First-principles data

[hybrid DFT (HSE06)] Cs2PtF6 (Fm-3m, no. 225): formation energy from the elements = -2.29 eV per atom
[PBE+U] MgMn2O4 (I41/amd): atomic volume = 11.4 Å3/atom [observed: volume = 10.88 Å³/atom (diffraction)]
[hybrid DFT (HSE06)] Sr2CoFeO6 (I4/mmm, no. 139): Eg (HSE06) = 0.00 eV
[DFT (PBE)] BaN2 (Pa-3), no spin: atomic volume = 20.3 Å3/atom [observed: BaN2 (C2/c): volume = 18.37 Å³/atom (295 K, diffraction)]
[r2SCAN+rVV10] ReOCl2 (C2/m, no. 12): B0 = 55 GPa
[r2SCAN+rVV10] MoHg2P2S2 (P3m1, no. 156): atomic volume = 20.9 Å3/atom
[r2SCAN+U+rVV10] MnBrCl (Pmn21, no. 31): atomic volume = 24.1 Å3/atom
[r2SCAN+rVV10] FeRuF6 (P-1): atomic volume = 12.9 Å3/atom
[r2SCAN+rVV10] BaSbO2Cl (Cmcm): magnetization M = 0.00 μ_B/atom
[DFT (r2SCAN)] LiTaS3 (Cmcm): volumetric mass density = 5.21 g/cm³, E_coh per atom = 4.85 eV per atom
[DFT (r2SCAN)] BSO4F (Cc, no. 9): formation energy from the elements = -1.87 eV per atom
[DFT (r2SCAN)] Ti2Nb7Cu (R-3m, no. 166) (remark: the magnetic order is undecided): maximum local moment m_max = 0.29 μB, volume magnetization μ0M = 0.00 T, spin polarization ratio at the Fermi energy (absolute value) = 0.0 %, E(lowest non-FM order) − E(FM) = -2 meV per magnetic atom